DFT results

Crystal & Symmetry & System & Functional & Remark & Highest zone-center phonon frequency [cm⁻¹] & experiment \\
\hline
Pb2SnZrS2O4 & I4/m & - & MACE-MPA-0 (machine-learned potential) & without LO-TO splitting & 615 & - \\
tetragonal YIn$_2$AlN$_4$ & I4/mmm & P = 2 GPa & PBE & without LO-TO splitting & 585 & - \\
GaAlSb2 & P-4m2 & +1% uniaxial strain along [110] & LDA & without LO-TO splitting & 332 & - \\
wurtzite SiGe & - & - & revPBE & without LO-TO splitting & 398 & Si0.5Ge0.5 (diamond-type random alloy, Fd-3m): highest zone-centre phonon = 490 cm⁻¹ (film, 300 K, Raman scattering) \\
rhombohedral SrHfO$_3$ & R3m & - & PBEsol & without LO-TO splitting & 598 & - \\
orthorhombic Ti$_2$CSi & Pmmn & - & PET-MAD-S 1.6 (machine-learned potential) & without LO-TO splitting & 663 & - \\
tetragonal LaCoPS & P4/nmm & - & MACE-MPA-0 (machine-learned potential) & without LO-TO splitting & 323 & - \\
rock salt NaBr & Fm-3m & - & PBE & without LO-TO splitting & 120 & NaBr (Fm-3m): highest zone-centre phonon = 135 cm⁻¹ (film, far-infrared transmission) \\
Ta2WRu & P4/mmm & +3% uniaxial strain along [110], other dimensions held & PET-OMat-S (machine-learned potential) & without LO-TO splitting & 201 & - \\
FeSi-type RuSi & - & +2% biaxial strain parallel to (001) & PET-MAD-S 1.6 (machine-learned potential) & without LO-TO splitting & 400 & - \\
A15 V$_3$Si & Pm-3n & P = 8 GPa & r2SCAN & without LO-TO splitting & 374 & - \\
rutile SnO2 & P42/mnm & -3% uniaxial strain along [001] & LDA & without LO-TO splitting & 755 & unstrained SnO2 (rutile, P42/mnm): highest zone-centre phonon = 776 cm⁻¹ (B2g Raman) \\